First-principles data

compound & space group & system & method & remark & result & lab value \\
\hline
lead tin sulfide (PbSnS$_2$) & Cm & - & GGA-PBEsol & - & min. Sn–1NN distance 2.846 Å; longest Sn bond length in the first coordination shell 2.928 Å & - \\
zirconium titanium oxide (ZrTi$_3$O$_8$) & Cm & at p = 10 GPa & r²SCAN & doubtful & harmonic average of the effective mass of holes over crystal directions 3.449 m₀ & - \\
cubic double perovskite Ba$_2$CaOsO$_6$ & - & (111)-plane biaxial strain: -0.5% & PET-OMat-S (machine-learned potential) & not the ground state & cell volume per atom 15.0 Å³ per atom & unstrained Ba2CaOsO6 (Fm-3m): volume 14.60 Å³/atom (diffraction) \\
Co$_3$Ag$_2$Cu intermetallic & P3m1 & (0001)-plane biaxial strain: +1.6% & GGA-PBE & - & ε$_⊥$ (normal to the (0001) plane) -1.252 % & - \\
ZnGeN$_2$ & P3m1 & (10$\bar{1}$0)-plane biaxial strain: +2.4% & GGA-PBE & doubtful: the gap is so narrow that the bands may be crossed or inverted & calculated VBM–CBM gap 0.05 eV & unstrained ZnGeN2 (Pna21): band gap 3.2 eV (powder, diffuse reflectance at room temperature) \\
rock-salt CaS & Fm$\bar{3}$m & at p = 3 GPa & HSE & - & calculated smallest direct gap 4.461 eV & CaS (NaCl structure, Fm-3m) at ambient pressure: smallest direct gap 5.34 eV (2 K, at X) \\
Cd$_6$S$_3$Se$_2$Te & P4/mmm & at p = 2 GPa & GGA-PBE & - & relative volume change -2.971 % & - \\
CaC6 & Pm-3m & - & GGA-PBEsol & - & cell volume per atom 8.6 Å³ per atom & - \\
aluminum chloride & - & atomically thin sheet, under an in-plane biaxial strain of +2% & r²SCAN & - & calculated VBM–CBM gap 6.26 eV & - \\
cesium mercury iodide (Cs$_2$HgI$_4$) & P2$_1$ & - & GGA-PBEsol & - & harmonic average of the effective mass of holes over crystal directions 0.611 m₀ & - \\
WGeSi & Cmcm & (010)-plane biaxial strain: +2% & GGA-PBEsol & - & E$_{strained}$ − E$_{unstrained}$ 16.32 meV per atom; average in-plane stress (tensile positive) 8.967 GPa & - \\
ScLaO3 & C2/c & - & GGA-PBEsol & doubtful & effective mass of electrons 1.22 m₀ & - \\